Relaxed structures from a DFT study of interstitial Ti in MgAl2O4 (Fd-3m)

They can include metastable forms and reference structures, such as a clean host or a free molecule. Learned potentials proposed many of the starting structures, and made any amorphous part.

A periodic cell (Al52Mg26O104Ti, atomic moments summing to 1.6 μB), relaxed in r2SCAN:
183
Lattice="12.1271 4.0424 0 4.0424 0 12.1271 0 -12.1271 4.0424" pbc="T T T"
Mg 9.098 1.01 0.999
O 1.923 -2.156 1.902
O 9.996 -2.169 1.934
O 4.144 0.13 1.922
O 12.262 0.082 1.915
Al 2.036 -4.059 2.011
Al 8.091 -2.02 2.009
Al 6.069 0.016 2.022
Al 12.126 2.014 2.02
O 3.932 -4.177 2.102
O 6.181 -1.903 2.097
O 7.981 -0.105 2.122
O 10.219 2.113 2.127
Mg 7.101 -5.077 3.035
Mg 3.023 -0.999 3.028
Mg 11.1 -1.019 3.033
O 6.19 -8.192 3.929
O 3.931 -5.959 3.93
O 12.016 -5.943 3.945
O 2.138 -4.156 3.911
O 10.205 -4.161 3.95
O 7.996 -1.914 3.88
O 6.181 -0.106 3.906
O 12.015 2.128 3.917
Al 8.104 -8.104 4.044
Al 2.017 -6.053 4.042
Al 10.119 -6.079 4.049
Al 4.051 -4.04 4.023
Al 6.089 -2.042 3.974
Al 10.102 2.009 4.036
Al 6.059 -10.1 4.056
O 10.016 -7.993 4.15
O 8.213 -6.197 4.146
O 5.944 -3.973 4.088
Al 12.118 -4.035 4.05
O 4.169 -2.129 4.099
Al 8.078 -0.012 4.051
O 4.157 -10.2 4.166
O 1.908 -7.948 4.151
O 12.234 -2.118 4.152
O 9.993 0.103 4.163
O 8.193 1.907 4.157
Mg 5.064 -7.073 5.034
Mg 9.072 -3.016 5.038
Mg 13.124 0.989 5.017
Mg 5.1 1.067 5.005
Mg 1.005 -11.096 5.06
O 6.066 -2.176 5.781
O 1.91 -6.147 5.95
O 4.162 -3.914 5.912
O 9.989 1.897 5.948
O 5.947 -10.2 5.968
O 8.206 -7.985 5.95
O 10.004 -6.188 5.953
Al 8.096 -6.079 6.047
Al 6.069 -4.037 6.019
O 12.235 -3.917 5.951
Al 4.114 -1.968 6
O 2.095 -1.777 5.985
O 8.158 0.087 5.973
Al 4.043 -10.085 6.064
O 2.13 -9.951 6.148
Al 10.113 -8.1 6.05
Al 2.029 -8.046 6.052
O 6.181 -5.961 6.147
O 7.989 -4.175 6.147
Al 12.117 -2.017 6.067
O 3.927 -0.012 6.077
Al 10.076 -0.015 6.08
Al 8.082 2.003 6.069
O 3.943 -8.169 6.164
O 12.02 -8.203 6.16
O 10.2 -1.917 6.165
O 12.026 -0.112 6.2
Mg 7.089 -9.095 7.072
Mg 3.048 -5.03 7.088
Mg 11.089 -5.023 7.054
Mg 6.892 -1.072 7.135
O 4.714 -1.648 7.713
Al 13.918 2.292 7.805
O 6.186 -4.181 7.947
Al 1.996 -10.045 8.033
O 3.931 -9.957 7.961
O 2.133 -8.155 7.955
O 10.214 -8.208 7.961
Al 6.069 -6.077 8.037
O 7.982 -5.969 7.953
Al 8.081 -4.053 8.035
O 11.95 -1.965 7.976
O 10.201 -0.126 7.981
Al 4.12 0.066 8.03
O 1.892 -11.941 8.112
Al 4.049 -8.07 8.073
Al 12.116 -8.068 8.058
Al 10.064 -2.027 8.076
Al 12.122 -0.066 8.12
O 5.98 -7.958 8.207
O 4.164 -6.189 8.207
O 12.201 -6.143 8.164
O 9.948 -3.951 8.216
O 8.167 -2.139 8.199
O 6.073 0.285 8.24
O 12.202 1.896 8.195
O 13.973 -0.179 8.369
Ti 3.668 -2.745 8.805
Mg 9.107 -7.077 9.066
Mg 13.123 -3.026 9.087
Mg 9.096 1.012 9.096
Mg 5.815 -3.74 9.798
O 14.016 -6.09 9.922
Al 2.055 -12.006 9.982
O 4.191 -7.974 10.005
O 12.223 -7.942 9.957
O 5.968 -6.062 9.999
O 8.039 -3.946 10.006
O 9.944 -2.169 10.013
O 12.119 0.055 10.035
O 4.168 0.153 9.977
Al 6.097 -8.071 10.105
Al 4.009 -6.115 10.133
Al 12.109 -6.04 10.075
Al 10.079 -4.055 10.114
Al 8.078 -1.978 10.117
Al 6.071 0.046 10.104
O 6.194 -9.956 10.217
O 7.998 -8.165 10.22
O 10.184 -5.95 10.221
O 11.985 -4.143 10.211
O 6.184 -1.888 10.25
O 7.986 -0.089 10.244
Al 13.983 -0.136 10.226
Al 12.137 1.971 10.163
O 10.225 2.123 10.227
O 3.921 -4.239 10.294
O 14.239 -2.013 10.305
O 13.983 1.72 10.269
Mg 3.03 -9.096 11.102
Mg 11.094 -9.087 11.073
Mg 15.179 3.008 11.087
Mg 11.045 -1.065 11.168
Mg 7.193 -5.204 11.266
O 14.224 -8.014 11.875
O 8.018 -9.955 12.018
O 6.216 -8.143 12.015
O 12.014 -5.947 12
O 10.185 -4.166 12.016
O 7.978 -1.896 12.039
O 6.17 -0.087 12.031
Al 8.139 -8.105 12.143
Al 10.147 -6.084 12.149
O 3.944 -6.005 12.055
Al 12.119 -4.051 12.128
O 5.96 -3.947 12.133
Al 6.06 -1.981 12.146
O 14.236 -0.217 12.102
Al 8.082 0.018 12.149
O 11.982 2.125 12.06
O 4.18 -10.161 12.234
Al 6.099 -10.035 12.154
O 10.044 -7.99 12.248
Al 4.001 -4.082 12.174
O 12.229 -2.161 12.245
Al 14.161 -2.098 12.182
O 8.278 -6.237 12.307
O 14.031 -3.981 12.261
O 4.153 -2.157 12.259
O 9.983 0.119 12.257
Mg 13.133 -7.041 13.144
Mg 9.092 -3.03 13.147
Mg 5.06 -7.106 13.172
O 12.228 -3.95 14.035
O 5.952 -10.145 14.08
O 8.229 -7.996 14.061
O 10.041 -6.202 14.056
Al 4.052 -10.086 14.156
Al 10.141 -8.11 14.156
Al 8.122 -6.095 14.187
O 6.193 -5.961 14.24
Al 14.135 -4.066 14.173
O 3.918 -8.189 14.278
O 12.063 -8.233 14.257
O 14.262 -5.96 14.274
Mg 7.088 -9.072 15.192

A periodic cell (Al52Mg26O104Ti, charge -2, atomic moments summing to 1.6 μB), relaxed in r2SCAN:
183
Lattice="12.1271 4.0424 0 4.0424 0 12.1271 0 -12.1271 4.0424" pbc="T T T"
Mg 9.091 0.976 1.039
O 1.915 -2.135 1.933
O 4.168 0.071 1.912
O 10.037 -2.092 2.037
Al 6.068 -0.036 2.032
O 12.249 0.131 1.95
Al 12.121 2.03 2.038
Al 2.01 -4.053 2.072
Al 8.115 -2.01 2.058
O 10.194 2.138 2.135
O 2.055 -5.968 2.239
O 3.867 -4.173 2.227
O 6.176 -1.923 2.152
O 7.966 -0.096 2.189
Mg 7.053 -5.049 2.983
Mg 3.046 -1.033 3.025
Mg 11.158 -0.979 3.106
O 11.989 2.14 3.939
O 6.188 -8.274 3.989
O 3.891 -5.974 3.999
O 11.979 -5.972 3.96
O 2.098 -4.157 4.004
O 10.189 -4.159 3.981
O 7.968 -1.911 3.972
O 6.154 -0.13 3.958
Al 10.076 2.054 4.035
Al 8.079 -8.103 4.052
Al 1.992 -6.07 4.105
Al 10.074 -6.063 4.065
Al 12.102 -4.062 4.092
Al 4.014 -4.05 4.066
O 5.929 -3.951 4.143
Al 6.057 -2.039 4.051
O 1.918 0.031 4.131
Al 8.069 0.004 4.061
O 9.992 0.163 4.147
O 4.176 -10.264 4.164
O 1.891 -7.999 4.186
O 9.976 -7.976 4.17
O 8.157 -6.184 4.151
O 4.14 -2.139 4.159
O 12.231 -2.14 4.218
O 8.164 1.923 4.164
Mg 5.067 -7.101 5.031
Mg 0.973 -11.129 5.079
Mg 9.093 -3.031 5.108
Mg 5.004 0.97 5.064
Mg 13.124 1.051 5.059
O 5.924 -2.138 5.946
O 8.184 0.124 5.95
O 9.973 1.963 5.944
O 5.971 -10.265 5.961
Al 4.07 -10.142 6.045
Al 2.039 -8.137 6.045
O 8.174 -7.978 5.968
O 1.931 -6.204 6.005
O 9.969 -6.171 5.969
Al 6.042 -4.053 6.049
O 12.232 -3.953 5.99
O 4.149 -3.919 5.951
Al 10.144 0.086 6.02
O 2.181 -10.047 6.124
O 3.989 -8.238 6.139
Al 10.089 -8.077 6.071
Al 8.057 -6.062 6.057
O 7.901 -4.163 6.128
Al 4.026 -2.019 6.072
Al 12.127 -2.026 6.099
O 10.212 -1.79 6.105
Al 8.032 1.998 6.087
Al 14.112 4.016 6.055
O 11.99 -8.214 6.172
O 6.136 -5.973 6.183
O 2.118 -1.924 6.194
O 3.915 -0.149 6.19
O 12.052 -0.086 6.176
Mg 3.057 -5.009 7.048
Mg 6.952 -0.923 7.019
Mg 7.051 -9.114 7.065
Mg 11.067 -5.053 7.168
O 9.875 -3.676 7.84
O 3.978 -10.041 7.938
O 2.234 -8.274 7.873
Al 9.835 -1.847 7.932
O 10.215 -0.013 7.883
Al 2.068 -10.177 8.046
O 10.189 -8.182 7.965
O 7.967 -5.936 7.955
O 6.134 -4.167 7.956
Al 8.063 -4.005 8.048
O 3.91 -1.912 7.99
O 12.139 -1.879 7.969
Al 4.093 -8.133 8.052
Al 12.121 -8.079 8.092
O 12.335 -6.226 8.069
Al 6.059 -6.057 8.097
O 7.997 -2.061 8.134
Al 3.966 0.018 8.098
Al 12.138 0.009 8.102
Al 14.137 2.024 8.102
O 5.958 -7.973 8.2
O 4.1 -6.178 8.215
O 5.86 0.113 8.213
O 14.07 0.108 8.225
O 12.235 1.915 8.201
Mg 13.733 -2.789 8.885
Mg 8.954 -7.188 9.074
Mg 5.083 -3.003 9.091
Mg 9.09 0.973 9.126
Ti 11.391 -3.33 9.438
O 9.868 -1.764 9.755
O 14.122 -6.299 9.93
O 8.132 -3.9 9.943
O 4.138 -7.961 9.985
O 12.209 -7.95 9.974
O 5.984 -6.179 10.017
Al 12.19 -5.86 10.017
O 4.092 0.111 10.014
O 12.263 0.106 10.017
O 14.045 1.922 10.012
Al 6.018 -8.124 10.145
Al 8.063 -1.984 10.074
Al 6.006 0.006 10.133
Al 12.13 1.999 10.123
O 6.107 -10.055 10.227
Al 4.12 -6.015 10.174
O 13.08 -4.115 10.195
O 6.148 -1.889 10.244
O 7.888 -0.058 10.23
Al 14.192 0.047 10.163
O 7.874 -8.29 10.256
O 4.01 -4.1 10.252
O 14.39 -1.786 10.315
O 10.23 2.053 10.266
O 9.643 -6.303 10.537
Al 9.819 -4.532 10.543
Mg 2.836 -8.993 11.036
Mg 11.092 -9.044 11.127
Mg 11.116 -1.125 11.117
Mg 7.182 -5.109 11.223
Mg 15.147 3.027 11.155
Al 12.214 -3.888 11.941
O 6.068 -8.286 12.044
O 14.206 -8.204 12.029
O 11.936 -5.892 11.975
O 7.979 -1.899 12.007
O 12.044 2.107 12.037
Al 5.954 -10.138 12.135
O 7.899 -10.075 12.052
O 4.015 -5.912 12.081
Al 6.076 -2.018 12.146
O 6.151 -0.107 12.051
Al 8.084 -0.018 12.124
O 14.35 -0.037 12.073
O 4.036 -10.204 12.232
Al 7.988 -8.203 12.22
Al 4.103 -4.01 12.154
Al 14.237 -1.953 12.23
O 10.012 0.058 12.249
Al 10.136 1.947 12.151
Al 9.968 -6.258 12.298
O 9.507 -4.529 12.28
O 5.995 -3.93 12.277
O 4.176 -2.113 12.265
O 12.395 -1.94 12.342
O 9.925 -8.128 12.38
O 7.912 -6.417 12.449
O 14.138 -3.838 12.386
Mg 13.072 -7.033 13.117
Mg 5.054 -7.107 13.194
Mg 9.017 -3.021 13.219
O 12.217 -3.888 14.027
O 5.867 -10.228 14.057
Al 3.972 -10.097 14.152
Al 10.048 -8.191 14.243
O 8.149 -8.112 14.179
O 9.933 -6.309 14.173
Al 8.004 -6.145 14.241
Al 14.127 -4.011 14.204
O 3.92 -8.2 14.332
O 12.003 -8.218 14.275
O 14.203 -5.946 14.289
Mg 7.003 -9.199 15.232

A periodic cell (Al52Mg26O104Ti, charge -1, atomic moments summing to 2.1 μB), relaxed in r2SCAN:
183
Lattice="12.1271 4.0424 0 4.0424 0 12.1271 0 -12.1271 4.0424" pbc="T T T"
Al 6.062 2.015 0.03
Mg 9.006 1.093 1.102
O 4.157 0.078 1.925
Al 2.009 -3.987 2.048
O 9.859 -2.165 2.007
O 1.954 -2.062 1.951
Al 6.056 -0.021 2.047
O 12.257 0.272 2.03
Al 8.028 -2.052 2.055
Al 12.158 2.11 2.089
O 3.93 -4.118 2.158
O 6.142 -1.924 2.158
O 7.941 -0.123 2.158
O 10.211 2.177 2.161
Mg 11.175 -1.068 2.9
Mg 7.041 -5.055 3.056
Mg 3.04 -0.976 3.091
O 12.015 -5.967 3.93
O 10.212 -4.172 3.934
O 6.112 -8.179 3.956
Al 8.066 -8.064 4.042
O 1.91 -7.969 4.026
Al 10.107 -6.078 4.029
O 3.94 -5.933 3.96
O 2.14 -4.122 3.972
O 7.932 -1.928 3.958
O 6.164 -0.115 3.956
Al 8.107 -0.037 4.041
Al 10.125 2.007 4.044
O 12.017 2.194 3.98
O 9.994 -7.978 4.134
O 8.195 -6.168 4.138
Al 2.032 -6.018 4.073
Al 12.099 -4.051 4.052
Al 4.043 -4.02 4.07
Al 6.044 -2.01 4.08
O 10.037 0.061 4.114
O 8.234 1.856 4.148
O 4.189 -10.286 4.203
O 5.943 -3.917 4.172
O 4.145 -2.111 4.189
O 12.248 -2.139 4.156
O 1.89 0.135 4.182
Mg 9.11 -3.018 5.027
Mg 0.992 -11.131 5.054
Mg 5.032 -7.055 5.119
Mg 5.045 1.013 5.065
Mg 13.12 1.034 5.063
O 8.207 -7.966 5.93
O 10.013 -6.163 5.928
O 12.272 -3.953 5.942
O 8.249 0.036 5.947
O 10.051 1.841 5.943
O 5.967 -10.251 5.965
O 1.937 -6.196 5.957
Al 8.106 -6.036 6.036
O 4.152 -3.912 5.964
O 5.938 -2.119 5.987
Al 10.15 -0.058 6.019
Al 4.04 -10.151 6.081
O 3.914 -8.268 6.128
Al 2.039 -8.101 6.085
Al 10.103 -8.062 6.075
O 7.996 -4.124 6.145
Al 6.075 -4.034 6.085
Al 4.027 -2.008 6.094
Al 12.148 -2.034 6.068
Al 8.175 1.914 6.085
O 2.108 -10.006 6.166
O 12.006 -8.134 6.229
O 6.211 -5.937 6.155
O 10.25 -1.952 6.172
O 2.109 -1.881 6.182
O 3.923 -0.092 6.189
O 12.04 -0.136 6.167
Mg 7.161 -9.167 7.015
Mg 3.033 -4.998 7.096
Mg 11.114 -5.048 7.072
Mg 7.086 -1.023 7.084
O 3.913 -10.065 7.942
O 8.052 -5.941 7.893
O 2.148 -8.209 8.002
O 10.191 -8.171 8.004
O 4.196 -6.335 8.017
O 6.239 -4.153 7.971
O 3.9 -1.873 7.993
O 12.032 -1.917 7.981
O 10.219 -0.137 7.951
Al 2.006 -10.101 8.102
Al 4.095 -8.169 8.095
O 6.022 -8.084 8.058
Al 12.093 -8.041 8.127
Al 6.135 -6.122 8.071
Al 8.106 -4.045 8.072
Al 10.12 -2.031 8.09
Al 4.031 0.003 8.095
Al 12.1 0.023 8.077
Al 14.092 2.064 8.087
O 12.226 -6.142 8.22
O 10.009 -3.928 8.203
O 8.211 -2.129 8.199
O 5.972 0.1 8.225
O 13.958 0.182 8.209
O 12.154 1.954 8.168
Mg 9.042 -7.045 9.117
Mg 5.009 -3.062 9.09
Mg 13.165 -3.007 9.13
Mg 9.132 0.964 9.104
Al 3.861 -5.428 9.653
O 4.368 -8.296 9.934
Al 6.233 -8.27 9.904
O 6.406 -6.455 9.877
O 12.219 -7.936 10.023
O 14.03 -6.147 10.021
O 8.189 -3.936 10.003
O 9.991 -2.129 10.003
O 4.169 0.118 10.016
O 12.114 0.198 9.993
O 13.871 2.058 9.984
Al 14.135 -8.054 10.125
Al 12.118 -6.036 10.126
Al 10.091 -4.038 10.117
Al 8.07 -2.039 10.104
Al 6.07 -0.016 10.117
Al 12.022 2.099 10.076
O 6.297 -10.13 10.199
O 8.116 -8.354 10.204
O 10.203 -5.946 10.228
O 12.009 -4.133 10.231
O 6.163 -1.909 10.222
O 14.163 -1.716 10.218
O 7.977 -0.108 10.225
Al 13.972 0.185 10.223
O 10.136 2.173 10.24
O 3.668 -3.643 10.43
Mg 3.065 -9.076 11.134
Mg 11.064 -9.061 11.089
Mg 6.989 -5.063 11.105
Mg 11.113 -1.014 11.122
Mg 15.159 2.985 11.101
Ti 4.774 -6.73 11.494
O 8.022 -10.053 12.043
O 6.244 -8.278 11.976
O 14.238 -8.159 12.023
O 11.989 -5.944 12.031
O 10.195 -4.148 12.026
O 7.975 -1.911 12.014
O 6.196 -0.076 12.015
O 11.968 2.172 12.026
Al 6.104 -10.159 12.096
Al 8.117 -8.109 12.084
Al 10.08 -6.046 12.134
Al 12.109 -4.036 12.141
Al 8.108 -0.039 12.142
O 14.056 -0.016 12.095
O 4.175 -10.24 12.244
O 8.191 -6.168 12.241
Al 3.962 -3.912 12.238
O 14.014 -3.896 12.23
Al 6.058 -1.989 12.156
Al 14.065 -1.927 12.194
O 9.974 -7.97 12.277
O 5.93 -3.858 12.283
O 12.18 -2.138 12.265
O 10.006 0.089 12.25
O 4.163 -1.996 12.355
O 3.689 -5.689 12.605
Mg 13.102 -7.068 13.148
Mg 9.079 -3.026 13.142
Mg 5.695 -7.684 13.797
O 5.961 -10.114 14.038
O 8.059 -7.956 14.041
O 12.194 -3.973 14.04
Al 4.016 -10.122 14.149
O 9.949 -6.166 14.063
Al 14.13 -4.032 14.14
Al 10.045 -8.051 14.186
Al 8.074 -6.001 14.155
O 14.249 -5.957 14.246
O 3.912 -8.217 14.27
O 11.935 -8.14 14.269
O 6.188 -5.898 14.304
Mg 7.183 -9.207 15.269

A periodic cell (Al52Mg26O104Ti, charge +1, atomic moments summing to 2.5 μB), relaxed in r2SCAN:
183
Lattice="12.1271 4.0424 0 4.0424 0 12.1271 0 -12.1271 4.0424" pbc="T T T"
Mg 9.09 1.025 1.022
O 1.921 -2.098 1.907
O 10.015 -2.134 1.934
O 4.143 0.11 1.907
O 12.256 0.137 1.923
Al 2.035 -4.027 2.028
Al 8.096 -2.02 2.037
Al 6.072 0 2.031
Al 12.146 2.036 2.01
O 3.942 -4.142 2.135
O 6.187 -1.909 2.139
O 7.987 -0.11 2.141
O 10.242 2.146 2.119
Mg 7.063 -5.041 3.024
Mg 3.057 -1.023 3.044
Mg 11.125 -0.983 3.026
O 6.153 -8.207 3.924
O 3.941 -5.948 3.93
O 10.221 -4.169 3.918
O 2.142 -4.14 3.932
O 7.994 -1.917 3.947
O 6.181 -0.109 3.937
O 12.036 2.144 3.909
Al 8.056 -8.098 4.032
Al 10.037 -6.085 4.006
Al 2.04 -6.047 4.025
Al 4.056 -4.037 4.044
Al 12.136 -4.008 4
Al 8.096 -0.003 4.05
Al 10.107 2.025 4.042
O 1.934 -7.963 4.122
O 9.965 -8 4.129
O 8.156 -6.189 4.13
O 12.016 -5.976 4.057
O 12.251 -2.109 4.127
Al 6.078 -2.024 4.053
O 8.202 1.913 4.146
O 4.138 -10.227 4.157
O 5.957 -3.929 4.153
O 4.165 -2.13 4.16
O 1.932 0.08 4.172
O 10.011 0.125 4.152
Mg 1.169 -11.244 4.927
Mg 5.05 -7.079 5.048
Mg 9.122 -3.06 5.083
Mg 5.058 1.008 5.055
Mg 13.15 1.02 5.05
O 8.154 -7.999 5.942
O 1.918 -6.165 5.944
O 9.925 -6.229 5.9
O 12.266 -3.927 5.861
O 5.947 -10.218 5.959
Al 2.054 -8.056 6.022
Al 10.036 -8.119 6.048
O 4.156 -3.929 5.953
O 5.956 -2.13 5.957
Al 12.13 -1.985 6.029
O 8.205 0.121 5.953
O 10.009 1.917 5.95
Al 4.049 -10.118 6.057
Al 8.064 -6.063 6.068
Al 6.064 -4.045 6.063
Al 4.054 -2.023 6.069
Al 2.037 -0.018 6.084
Al 10.114 0.011 6.065
O 2.045 -10.004 6.169
O 3.917 -8.211 6.173
O 12.017 -8.064 6.16
O 6.154 -5.961 6.174
O 7.956 -4.159 6.169
O 2.14 -1.919 6.186
O 10.231 -1.895 6.174
O 3.941 -0.109 6.182
O 12.036 -0.101 6.178
Mg 11.726 -5.861 6.272
Mg 7.057 -9.102 7.089
Mg 3.042 -5.041 7.07
Mg 7.07 -0.997 7.058
O 3.918 -10.003 7.966
O 2.102 -8.194 7.982
O 10.22 -8.205 7.966
O 7.951 -5.964 7.973
O 6.161 -4.161 7.971
Ti 11.906 -4.175 7.953
O 3.939 -1.908 7.983
O 12.035 -1.924 7.987
O 10.231 -0.104 7.975
Al 2.055 -10.15 8.119
Al 4.038 -8.079 8.097
Al 12.134 -8.125 8.127
Al 6.058 -6.065 8.082
Al 8.067 -4.043 8.085
Al 10.049 -1.996 8.095
Al 4.05 -0.002 8.091
Al 12.14 0 8.097
Al 14.157 2.015 8.093
O 5.932 -7.979 8.198
O 12.269 -6.263 8.207
O 4.133 -6.173 8.213
O 8.156 -2.099 8.201
O 5.959 0.119 8.188
O 14.054 0.099 8.218
O 12.246 1.901 8.204
O 9.881 -3.868 8.256
Mg 9.121 -7.043 9.073
Mg 5.069 -3.027 9.089
Mg 9.102 1.014 9.08
Mg 13.306 -2.878 9.245
O 4.138 -7.966 10.006
O 12.248 -7.998 10.024
O 5.958 -6.176 10
O 14.045 -6.184 10.011
O 8.155 -3.923 10.025
O 9.987 -2.106 10.018
O 4.173 0.109 10.016
O 12.259 0.098 10.009
O 14.042 1.92 10.003
Al 8.092 -10.094 10.099
Al 6.068 -8.084 10.105
Al 12.13 -6.094 10.146
Al 4.089 -6.036 10.143
Al 10.05 -4.027 10.129
Al 8.084 -2.021 10.103
Al 6.098 -0.019 10.072
Al 14.182 0.045 10.142
Al 12.123 2.015 10.109
O 6.175 -9.99 10.211
O 7.984 -8.183 10.202
O 10.232 -5.945 10.23
O 3.969 -4.119 10.247
O 12.04 -4.135 10.205
O 6.186 -1.919 10.203
O 8.002 -0.11 10.199
O 10.212 2.123 10.214
O 14.344 -1.83 10.309
Mg 3.042 -9.103 11.135
Mg 11.116 -9.109 11.137
Mg 7.066 -5.057 11.131
Mg 11.123 -1.006 11.131
Mg 15.163 3.03 11.116
O 7.979 -9.988 12.01
O 6.178 -8.195 12.014
O 14.268 -8.198 12.031
O 12.035 -5.944 12.028
O 10.232 -4.145 12.022
O 8.004 -1.924 12.015
O 6.253 -0.169 11.953
O 12.006 2.122 12.015
Al 6.071 -10.101 12.125
Al 8.093 -8.075 12.114
Al 10.111 -6.06 12.133
O 3.971 -5.932 12.061
Al 4.065 -4.02 12.15
Al 12.139 -4.03 12.132
Al 6.1 -2.046 12.11
O 14.288 -0.073 12.059
Al 8.129 -0.023 12.106
Al 10.102 2.018 12.126
O 4.161 -10.22 12.248
O 10.003 -7.971 12.234
O 8.202 -6.167 12.236
O 14.058 -3.92 12.243
O 4.18 -2.094 12.247
O 12.265 -2.121 12.242
Al 14.185 -1.99 12.183
O 10.008 0.113 12.248
O 5.968 -3.923 12.252
Mg 13.138 -7.086 13.146
Mg 9.112 -3.032 13.145
Mg 5.075 -7.081 13.153
O 8.198 -7.968 14.026
O 10 -6.171 14.035
O 12.25 -3.933 14.038
O 5.959 -10.225 14.057
Al 10.102 -8.087 14.141
Al 8.094 -6.056 14.144
Al 14.152 -4.048 14.15
Al 4.057 -10.126 14.152
O 3.952 -8.226 14.267
O 12.006 -8.204 14.252
O 14.282 -5.973 14.264
O 6.186 -5.94 14.254
Mg 7.099 -9.092 15.14

A periodic cell (Al52Mg26O104Ti, charge +3, atomic moments summing to 0.9 μB), relaxed in r2SCAN:
183
Lattice="12.1271 4.0424 0 4.0424 0 12.1271 0 -12.1271 4.0424" pbc="T T T"
Mg 9.103 1.021 1.017
O 1.921 -2.107 1.893
O 9.98 -2.122 1.901
O 4.098 0.127 1.934
O 12.257 0.119 1.906
Al 2.034 -4.04 2.021
Al 8.077 -2.001 2.039
Al 12.147 2.016 1.997
O 3.934 -4.156 2.144
O 6.177 -1.895 2.122
O 7.965 -0.106 2.118
Al 6.033 0.027 2.073
O 10.249 2.149 2.11
Mg 7.053 -5.039 3.034
Mg 11.118 -0.995 3.007
Mg 3.028 -1.028 3.057
O 6.146 -8.195 3.933
O 3.925 -5.964 3.939
O 2.125 -4.154 3.93
O 10.218 -4.158 3.921
O 7.98 -1.908 3.94
O 6.169 -0.107 3.947
O 12.037 2.141 3.896
Al 8.054 -8.096 4.039
Al 2.029 -6.051 4.021
Al 10.031 -6.083 4.007
Al 12.112 -4.023 3.992
Al 8.088 -0.001 4.045
Al 10.107 2.02 4.03
Al 6.024 -10.066 4.073
O 1.879 -7.979 4.15
O 9.966 -7.995 4.129
O 8.159 -6.182 4.132
O 12.011 -5.957 4.075
Al 4.044 -4.048 4.057
O 12.218 -2.143 4.141
Al 6.063 -2.025 4.058
O 10.011 0.116 4.141
O 8.208 1.906 4.141
O 4.095 -10.199 4.173
O 5.95 -3.928 4.162
O 4.15 -2.136 4.166
O 1.879 0.109 4.154
Mg 1.17 -11.251 4.913
Mg 13.148 1.02 5.039
Mg 5.049 -7.069 5.07
Mg 9.111 -3.043 5.063
Mg 5.045 1.016 5.062
O 8.159 -7.997 5.942
O 1.885 -6.177 5.937
O 9.93 -6.212 5.911
O 10.014 1.911 5.942
O 5.913 -10.189 5.989
Al 2.064 -8.059 6.01
Al 10.036 -8.115 6.042
O 4.141 -3.94 5.968
O 12.216 -3.947 6.017
O 5.951 -2.135 5.967
Al 12.127 -1.962 5.999
Al 10.104 0.019 6.045
O 8.21 0.11 5.955
Al 4.024 -10.105 6.07
Al 8.069 -6.065 6.062
Al 6.059 -4.043 6.073
Al 4.041 -2.03 6.073
Al 14.151 4.022 6.082
O 2.019 -10.002 6.169
O 3.892 -8.193 6.195
O 12.015 -8.037 6.167
O 6.172 -5.952 6.179
O 7.986 -4.152 6.179
O 2.113 -1.911 6.185
O 10.239 -1.896 6.17
O 3.917 -0.111 6.172
O 12.036 -0.104 6.181
Mg 11.733 -5.873 6.253
Mg 7.062 -9.095 7.096
Mg 3.008 -5.066 7.089
Mg 7.083 -1.017 7.065
O 3.892 -9.979 7.981
O 1.986 -8.212 7.956
O 10.224 -8.199 7.96
O 7.987 -5.95 7.974
O 6.188 -4.156 7.977
O 12.034 -1.978 7.987
O 3.919 -1.907 7.986
O 10.249 -0.109 7.973
Al 2.062 -10.16 8.114
Al 4.033 -8.061 8.109
Al 12.112 -8.132 8.103
Al 6.064 -6.064 8.085
Al 8.095 -4.067 8.06
Ti 12.127 -4.043 8.084
Al 10.065 -1.968 8.055
Al 4.039 0 8.082
Al 12.142 0.046 8.066
Al 14.147 2.022 8.097
O 5.939 -7.972 8.193
O 4.14 -6.178 8.195
O 12.22 -6.107 8.183
O 10.141 -3.916 8.213
O 8.236 -2.149 8.189
O 5.958 0.107 8.18
O 14.03 0.113 8.209
O 12.218 1.901 8.231
Mg 9.119 -7.063 9.081
Mg 5.066 -3.033 9.073
Mg 9.1 1.028 9.07
Mg 12.521 -2.213 9.916
O 4.141 -7.976 9.99
O 12.219 -7.981 9.988
O 5.955 -6.175 9.99
O 14.015 -6.19 9.999
O 8.235 -3.935 9.975
O 10.108 -2.126 10
O 12.24 -0.048 10.002
O 4.163 0.105 10.009
O 14.005 1.893 10.017
Al 8.086 -10.097 10.096
Al 6.068 -8.085 10.097
Al 4.058 -6.063 10.107
Al 8.104 -2.023 10.1
Al 6.095 -0.027 10.055
Al 14.218 0.03 10.127
Al 12.108 2.026 10.13
O 6.176 -9.993 10.203
O 7.986 -8.188 10.202
Al 12.127 -6.123 10.17
O 10.242 -5.951 10.232
O 3.968 -4.131 10.228
Al 10.063 -4.069 10.159
O 12.038 -4.138 10.152
O 6.215 -1.939 10.18
O 8.03 -0.127 10.193
O 10.207 2.107 10.234
O 14.324 -1.873 10.259
Mg 3.016 -9.085 11.106
Mg 11.107 -9.105 11.13
Mg 7.079 -5.059 11.1
Mg 15.151 3.02 11.11
Mg 10.958 -0.877 11.256
O 6.244 -0.186 11.933
O 7.978 -9.992 12.004
O 6.177 -8.2 12.007
O 14.243 -8.201 12.028
O 3.968 -5.946 12.038
O 12.037 -5.942 12.028
O 10.248 -4.149 12.019
O 8.033 -1.929 11.996
O 14.289 -0.091 12.04
O 11.988 2.103 12.022
Al 6.064 -10.103 12.111
Al 8.084 -8.08 12.113
Al 10.098 -6.077 12.149
Al 4.074 -4.032 12.13
Al 6.103 -2.062 12.095
O 12.243 -2.128 12.094
Al 8.085 0 12.127
O 4.147 -10.22 12.229
O 10.002 -7.974 12.239
O 8.202 -6.164 12.23
Al 12.142 -4.062 12.178
O 5.981 -3.934 12.236
O 14.036 -3.928 12.248
O 4.183 -2.104 12.232
Al 14.223 -2.002 12.163
O 9.927 0.185 12.321
Mg 5.074 -7.089 13.135
Mg 13.136 -7.09 13.163
Mg 9.103 -3.05 13.161
O 5.95 -10.233 14.048
O 8.193 -7.971 14.026
O 9.997 -6.17 14.038
O 12.229 -3.905 14.036
Al 4.05 -10.127 14.13
Al 10.093 -8.088 14.148
Al 8.085 -6.064 14.148
Al 14.149 -4.043 14.148
O 3.941 -8.222 14.261
O 11.997 -8.205 14.263
O 6.173 -5.957 14.259
O 14.274 -5.963 14.268
Mg 7.067 -9.078 15.136
